Calculated properties

BaSrPBr (R3m) by DFT (r2SCAN) (remark: without LO-TO splitting) -> highest-frequency Γ mode without LO–TO splitting 241 cm^-1
β-As2Te3 (R-3m), +0.8% biaxial strain in the (0001) plane by BEEF-vdW (remark: without LO-TO splitting) -> highest-frequency Γ mode without LO–TO splitting 189 cm^-1; vs expt.: unstrained As2Te3 (R-3m): highest zone-centre phonon 198.3 cm⁻¹ (powder, 295 K, Raman scattering)
BiSbAlS4Br (Cm), -2.4% equibiaxial strain in (001), other strain components zero by r2SCAN+D3(BJ) (remark: without LO-TO splitting) -> highest-frequency Γ mode without LO–TO splitting 360 cm^-1
Al3BN4 (P-43m) by hybrid DFT (HSE06) (remark: without LO-TO splitting) -> highest-frequency Γ mode without LO–TO splitting 791 cm^-1
LaHfCu2 (P4/mmm), using the LaHfRh2 cell parameters by DFT (r2SCAN) (remark: without LO-TO splitting) -> highest-frequency Γ mode without LO–TO splitting 158 cm^-1
MgY3N (Pm-3m), +1.5% biaxial strain parallel to (001) by DFT (PBEsol) (remark: without LO-TO splitting) -> highest-frequency Γ mode without LO–TO splitting 371 cm^-1
Y3Al (Pm-3m) by DFT (r2SCAN) (remark: without LO-TO splitting) -> highest-frequency Γ mode without LO–TO splitting 190 cm^-1
La3Au3SbP2H3 (R3) by hybrid DFT (HSE06) (remark: without LO-TO splitting) -> highest-frequency Γ mode without LO–TO splitting 1244 cm^-1
NbMoSi4 (C2/m), at 6 GPa by SevenNet-l3i5 (machine-learned potential) (remark: without LO-TO splitting) -> highest-frequency Γ mode without LO–TO splitting 473 cm^-1
V4Au2CN (P-3m1) by PET-OMAD-S (machine-learned potential) (remark: without LO-TO splitting) -> highest-frequency Γ mode without LO–TO splitting 712 cm^-1
ordered In0.5Ga0.5I3 (C2) by HSE06+D3(BJ) (remark: without LO-TO splitting) -> highest-frequency Γ mode without LO–TO splitting 184 cm^-1
HfSiGe2O8 (P2/m) by DFT (PBEsol) (remark: without LO-TO splitting) -> highest-frequency Γ mode without LO–TO splitting 844 cm^-1
RhNi3Al4 (Im-3m) by DFT-LDA (remark: without LO-TO splitting) -> highest-frequency Γ mode without LO–TO splitting 388 cm^-1
In2AlP2Sb (P3m1) by PET-OMat-S (machine-learned potential) (remark: without LO-TO splitting) -> highest-frequency Γ mode without LO–TO splitting 331 cm^-1
Ti2W3 (R-3m) by DFT (PBEsol) (remark: without LO-TO splitting) -> highest-frequency Γ mode without LO–TO splitting 275 cm^-1
ZrSe2Br2 (C2/m), -1.2% biaxial strain parallel to (001) by HSE06+D3 (remark: without LO-TO splitting) -> highest-frequency Γ mode without LO–TO splitting 335 cm^-1
Ni6In2N (Fm-3m) by DFT (PBEsol) (remark: without LO-TO splitting) -> highest-frequency Γ mode without LO–TO splitting 567 cm^-1
ordered KNa0.5Li0.5Te0.5Se0.5 (I2_12_12_1) by DFT (PBEsol) (remark: without LO-TO splitting) -> highest-frequency Γ mode without LO–TO splitting 290 cm^-1
CaO2 (Cmcm) by PET-OMat-S (machine-learned potential) (remark: without LO-TO splitting) -> highest-frequency Γ mode without LO–TO splitting 866 cm^-1
ordered In0.25Ga0.75Te0.75Se0.25 (P3m1) by r2SCAN+D3(BJ) (remark: without LO-TO splitting) -> highest-frequency Γ mode without LO–TO splitting 289 cm^-1
Na2HgSiS4 (I-42m), [110] axis strained uniaxially by -4.5% by hybrid DFT (HSE06) (remark: without LO-TO splitting) -> highest-frequency Γ mode without LO–TO splitting 553 cm^-1
4Hb-TaS2, +0.5% biaxial strain parallel to (0001) by rVV10 (remark: without LO-TO splitting) -> highest-frequency Γ mode without LO–TO splitting 376 cm^-1; vs expt.: unstrained TaS2 (2H, P63/mmc): highest zone-centre phonon 404 cm⁻¹ (single crystal, 300 K, Raman spectroscopy)
CsO (Cmce) by DFT (PBEsol) (remark: without LO-TO splitting) -> highest-frequency Γ mode without LO–TO splitting 839 cm^-1; vs expt.: CsO (Immm): highest zone-centre phonon 742 cm⁻¹ (by Raman scattering)
MoAs2 (Fd-3m) by DFT (r2SCAN) (remark: without LO-TO splitting) -> highest-frequency Γ mode without LO–TO splitting 337 cm^-1